DFT results

K2TaNbO6 (C2) | DFT (PBEsol) | atomic volume: 15.7 A^3/atom
B2 rhodium aluminide, at 12 GPa | rSCAN | atomic volume: 12.7 A^3/atom
PtOS (P4/nmm) | PBE+D3(BJ) | atomic volume: 12.6 A^3/atom
ErYHgCd (F-43m) | DFT (PBEsol) | formation energy: -0.53 eV atom⁻¹
zinc-blende GaP (F-43m), +3% shear strain between [110] and [001] | DFT (PBEsol) (remark: without LO-TO splitting) | highest phonon wavenumber at q = 0 (without LO–TO splitting): 362 cm^-1 [lab value: unstrained GaP (zincblende, F-43m): highest zone-centre phonon 365 cm⁻¹ (quoted experimental phonon frequency)]
monoclinic triiron tetraselenide, moments aligned ferromagnetically | DFT (PBE) | magnetic moment: 0.65 μB per atom [lab value: Fe3Se4 (C2/m): saturation moment per atom 0.1286 μB (powder, experimental value quoted from Lambert-Andron 1969)]
orthorhombic lithium manganese(III) oxide, +1% isotropic strain within the (010) plane | PET-OMat-S+D3(BJ) (machine-learned potential) | atomic volume: 9.5 A^3/atom [lab value: unstrained LiMnO2 (Pmmn): volume 9.17 Å³/atom (diffraction)]
Zr2HfCN2 (P3m1), with the lattice vectors of Ti2HfCN2 | DFT (PBE) | mean NN distance: 2.179 Å | average distance from the Zr site to its 6 nearest neighbors: 2.203 Å
In5AlN6 (P-4m2), +0.75% isotropic strain within the (001) plane | GFN1-xTB (tight binding) | E_strained − E_unstrained: 0.613 meV per atom | average in-plane normal stress (+ tensile, − compressive): 0.794 GPa
LaZn2 (Imma), -0.8% biaxial strain in the (001) plane | DFT (r2SCAN) | atomic volume: 22.0 A^3/atom [lab value: unstrained LaZn2 (Imma): volume 23.00 Å³/atom (diffraction)]
SrSnF4 (P21) | DFT (PBE) | formation energy: -3.04 eV atom⁻¹
Sc3GaN4 (R-3m), -2.4% isotropic strain within the (0001) plane | DFT (PBE) | E_strained − E_unstrained: 19.75 meV per atom | average in-plane normal stress (+ tensile, − compressive): -12.33 GPa